First-principles data

## TaRu2Rh (space group P4/mmm)
r2SCAN meta-GGA results
mean atomic volume: 14 Å3/atom

## ZrHfS (space group P3m1)
r2SCAN meta-GGA results
mean atomic volume: 20 Å3/atom

## PtPd3Ba2Sb4 (space group P-4m2)
r2SCAN meta-GGA results
mean atomic volume: 25 Å3/atom

## YNaRbCl5 (space group C2/c)
r2SCAN+rVV10 results
mean atomic volume: 31 Å3/atom

## HfZr3C3N (space group R3m)
r2SCAN meta-GGA results
mean atomic volume: 13 Å3/atom

## CaBi3O13P3 (space group P21/m)
r2SCAN meta-GGA results
mean atomic volume: 15 Å3/atom

## K2Mg(SO4)2·2H2O (space group P-1)
r2SCAN meta-GGA results
mean atomic volume: 11 Å3/atom

## Au2AlBi (space group R-3m)
r2SCAN meta-GGA results
mean atomic volume: 21 Å3/atom

## PuPaGe2O8 (space group I-4m2)
r2SCAN meta-GGA results
mean atomic volume: 14 Å3/atom

## MnMoNb2 (space group Fm-3m)
r2SCAN meta-GGA results
mean atomic volume: 16 Å3/atom

## LaTlRb2Cl6 (space group P21/c)
r2SCAN+rVV10 results
mean atomic volume: 34 Å3/atom

## Al5V (space group P6322)
r2SCAN meta-GGA results
mean atomic volume: 15 Å3/atom

## CuLaRaS3 (space group Cmcm)
r2SCAN+rVV10 results
mean atomic volume: 26 Å3/atom

## AlYSi (space group I41md)
r2SCAN meta-GGA results
mean atomic volume: 20 Å3/atom
expt.: AlYSi (Cmcm): volume 19.57 Å³/atom (diffraction)

## Zr3TiZn8 (space group R3m)
r2SCAN meta-GGA results
mean atomic volume: 16 Å3/atom

## MgHf3N (space group Cmcm)
r2SCAN meta-GGA results
mean atomic volume: 18 Å3/atom

## CuPt6Ba2Si (space group R-3m)
r2SCAN meta-GGA results
mean atomic volume: 21 Å3/atom

## Ni9MnZr2 (space group P4/mmm)
r2SCAN meta-GGA results
mean atomic volume: 12 Å3/atom

## Al4CoSc5 (space group P4/mmm)
r2SCAN meta-GGA results
mean atomic volume: 19 Å3/atom

## ZnRh5Sc4 (space group P4/mmm)
r2SCAN meta-GGA results
mean atomic volume: 16 Å3/atom

## CrRbP2Se4S3 (space group C2)
r2SCAN+rVV10 results
mean atomic volume: 26 Å3/atom

## NiTi3Sb2P6O24 (space group R3)
r2SCAN+U results
mean atomic volume: 13 Å3/atom

## CuPd6Ni2 (space group Fmmm)
r2SCAN meta-GGA results
mean atomic volume: 14 Å3/atom

## Dy4B6O15 (space group C2/c)
r2SCAN meta-GGA results
mean atomic volume: 9 Å3/atom

## Pt3Rh7 (space group C2/m)
r2SCAN meta-GGA results
mean atomic volume: 14 Å3/atom

## KCN7 (space group P21/c)
r2SCAN meta-GGA results
mean atomic volume: 15 Å3/atom
expt.: volume 14.36 Å³/atom (100 K, diffraction)

## Au2PdMg3Y3 (space group P-62m)
r2SCAN meta-GGA results
mean atomic volume: 22 Å3/atom

## Zn9Ru2Y3 (space group Immm)
r2SCAN meta-GGA results
mean atomic volume: 17 Å3/atom

## EuRhF6 (space group P-1)
r2SCAN meta-GGA results
mean atomic volume: 15 Å3/atom

## Zn2La3Si2 (space group Immm)
r2SCAN meta-GGA results
mean atomic volume: 25 Å3/atom

## Pr2LiCsS4 (space group Cmcm)
r2SCAN+rVV10 results
mean atomic volume: 27 Å3/atom

## Al2Rh2La (space group P4/nmm)
r2SCAN meta-GGA results
mean atomic volume: 19 Å3/atom